| Formula | Space group | Theory | Result | expt. |
|---|---|---|---|---|
| Cu2Pb2F15 | P321, #150 | r²SCAN | average volume per atom 13.3 Å³ per atom | - |
| Li5Fe4MoO10 | C2/m | r2SCAN+U | net magnetic moment μ 0.85 μ_B/atom | - |
| InAuPtDy | F-43m, #216 | PBE | bulk modulus 106 GPa | - |
| AcLaH2Cl4 | Pm, #6 | HSE06 | average volume per atom 26.9 Å³ per atom | - |
| BeSc2S4O16 | P-4, #81 | r²SCAN | calculated Eg 5.05 eV | - |
| EuF3 (europium trifluoride) | P63/m, #176 | r²SCAN | average volume per atom 14.4 Å³ per atom | EuF3 (Pnma): volume 12.74 Å³/atom (diffraction) |
| RhSCl | P63mc, #186 | mBJ | calculated minimum direct gap minus fundamental gap with the modified Becke–Johnson potential 0.32 eV | - |
| Ba2Ca2Fe4O9 | I4/mmm | r²SCAN | calculated Eg 0.58 eV | - |
| BaFeCu2As2 | Cmcm | r²SCAN | net magnetic moment μ 0.00 μ_B/atom | - |
| MnNiCl4 | P21212, #18 | r2SCAN+U | maximal altermagnetic spin-splitting energy 0.41 eV; average AM spin splitting 0.056 eV; E(lowest non-altermagnetic order) − E(lowest altermagnetic order) 5.4 meV per magnetic atom | - |
| WUB4 | Cmmm, #65 | PBE | average volume per atom 10.5 Å³ per atom | - |
| Cs2IrCl6 (cesium hexachloroiridate) | I4/mmm, #139 | r2SCAN+rVV10 | maximum spin polarization of the current over all directions 0.0 %; maximal altermagnetic spin-splitting energy 0.00 eV; average AM spin splitting 0.000 eV | - |